{"compound": "2H-CuYO2", "space_group": "P63/mmc", "method": "HSEsol", "calculated maximum gap around the Fermi energy [eV]": 3.925, "calculated E_gap (HOMO-LUMO) [eV]": 3.925, "experimental value": "CuYO2 (phase not stated): optical gap 3.5 eV"}
{"compound": "dimagnesium silicate (Mg2SiO4)", "space_group": "P-3m1", "method": "LDA", "calculated maximum gap around the Fermi energy [eV]": 4.742, "calculated E_gap (HOMO-LUMO) [eV]": 4.742, "experimental value": "Mg2SiO4 (forsterite, Pnma): band gap 8.7 eV (300 K, normal-incidence specular reflectance)"}
{"compound": "Rb2NiBr4Cl2", "space_group": "I4/mmm", "method": "HSE06", "calculated maximum gap around the Fermi energy [eV]": 0.798, "calculated E_gap (HOMO-LUMO) [eV]": 0.798}
{"compound": "AuKS3", "space_group": "C2/c", "system": "Cs atom occupying a K lattice site, 1 out of 6", "method": "HISS", "calculated maximum gap around the Fermi energy [eV]": 3.284, "calculated E_gap (HOMO-LUMO) [eV]": 3.284}
{"compound": "ordered Mg0.25Zn0.75S0.875Se0.125", "space_group": "Pm", "method": "PBEsol", "calculated maximum gap around the Fermi energy [eV]": 2.019, "calculated E_gap (HOMO-LUMO) [eV]": 2.019}
{"compound": "MnHgC4N4S4", "space_group": "P1", "method": "PBEsol", "remark": "doubtful: it relaxed to a cell whose proportions differ from the given one's by over 8%", "calculated maximum gap around the Fermi energy [eV]": 1.622, "calculated E_gap (HOMO-LUMO) [eV]": 1.622}
{"compound": "MgCd4S3Se2", "space_group": "Cm", "method": "rev-vdW-DF2", "calculated maximum gap around the Fermi energy [eV]": 0.682, "calculated E_gap (HOMO-LUMO) [eV]": 0.682}
{"compound": "AlPtMnTi", "space_group": "F-43m", "system": "Ta atom occupying a Ti lattice site, 1 out of 8", "method": "HSE06", "calculated maximum gap around the Fermi energy [eV]": 1.026, "calculated E_gap (HOMO-LUMO) [eV]": 0.000}
{"compound": "In2Zn5S8", "space_group": "I-4m2", "method": "vdW-DF3-opt1", "calculated maximum gap around the Fermi energy [eV]": 1.367, "calculated E_gap (HOMO-LUMO) [eV]": 1.367, "experimental value": "In2Zn5S8 (hexagonal): band gap 2.84 eV"}
{"compound": "Ti4Pb2O9F2", "space_group": "C2/m", "system": "neutral O vacancy defect (site 3 of 5), 34-atom supercell", "method": "HISS", "calculated maximum gap around the Fermi energy [eV]": 3.489, "calculated E_gap (HOMO-LUMO) [eV]": 0.563, "experimental value": "undoped Ti4Pb2O9F2 (C2/m): band gap 3.0 eV (powder, UV-visible diffuse reflectance)"}
{"compound": "Bi2HgRb2Cs2", "space_group": "R-3m", "method": "HSE06", "calculated maximum gap around the Fermi energy [eV]": 0.863, "calculated E_gap (HOMO-LUMO) [eV]": 0.863}
{"compound": "ordered W0.25Mo0.75STe", "space_group": "Cm", "system": "As atom occupying a Te lattice site (site 4 of 4), 1 out of 16", "method": "HSE06+D3(BJ)", "calculated maximum gap around the Fermi energy [eV]": 0.622, "calculated E_gap (HOMO-LUMO) [eV]": 0.000}
{"compound": "InNaK2I4", "space_group": "P2/m", "system": "Br atom occupying an I lattice site (next to 1 In, 3 K and 2 Na), Br doping level: 6.25%", "method": "HSE06", "calculated maximum gap around the Fermi energy [eV]": 3.489, "calculated E_gap (HOMO-LUMO) [eV]": 3.489}
{"compound": "Nb2SrBa3O9", "space_group": "P-3m1", "system": "Rb atom occupying a Ba lattice site (12-fold site), 1 out of 9", "method": "HSE06", "calculated maximum gap around the Fermi energy [eV]": 3.841, "total magnetic moment per cell [μ_B]": 1, "maximum spin magnetic moment on a single atom [μ_B]": 0.164}
{"compound": "TiSnAg2S4", "space_group": "Pmn21", "method": "HSE06", "calculated maximum gap around the Fermi energy [eV]": 1.855, "calculated E_gap (HOMO-LUMO) [eV]": 1.855}
{"compound": "Ga5PAs2Sb2", "space_group": "I-4m2", "system": "neutral P-on-As antisite, 30-atom cell", "method": "GW (G₀W₀@r²SCAN)", "calculated maximum gap around the Fermi energy [eV]": 0.943, "calculated E_gap (HOMO-LUMO) [eV]": 0.943}